At the SevenNet-0 (machine-learned potential) level, Mo3MnN4 (P2/m) shows a mean atomic volume of 9.9 Å3/atom.
At the rSCAN level, wurtzite GaN (P63mc) shows a mean atomic volume of 11.7 Å3/atom. In experiments on it, the volume is 11.52 Å³/atom (diffraction).
According to PBEsol, Sb3InO4Se2 (Amm2) (at p = 8 GPa) has a mean atomic volume of 15.2 Å3/atom.
According to rev-vdW-DF2, NbSbI (P-6m2) has a mean atomic volume of 25.5 Å3/atom.
At the PBE level, ordered In0.75Ga0.25P (P-43m) (-3% [110] uniaxial strain) shows a mean atomic volume of 24.6 Å3/atom.
At the GFN1-xTB (tight binding) level, CuAu-ordered GaP0.5As0.5 (-0.8% (001) biaxial strain) shows a mean atomic volume of 23.0 Å3/atom.
According to PBEsol, γ-Ge3N4 (Fd-3m) has a mean atomic volume of 10.0 Å3/atom.
At the SevenNet-l3i5 (machine-learned potential) level, Fe2ScIn3S8 (R-3m) (+1.5% (0001) biaxial strain) shows a mean atomic volume of 21.7 Å3/atom.
At the rev-vdW-DF2 level, WGe2SiO8 (P3) shows a mean atomic volume of 20.1 Å3/atom.
According to rigid-ion Morse (force field), cubic BaTiO3 (Pm-3m) (+2.4% biaxial strain in the (001) plane) has a mean atomic volume of 13.1 Å3/atom. Experiment gives unstrained BaTiO3 (Pm-3m) a volume of 12.89 Å³/atom (diffraction).
At the LDA level, ordered In0.5Ga0.5As0.5Sb0.5 (Pmm2) (+0.75% (010) biaxial strain) shows a mean atomic volume of 28.0 Å3/atom.
According to PBEsol, Na4MnN2S (P4/mmm) has a mean atomic volume of 15.1 Å3/atom.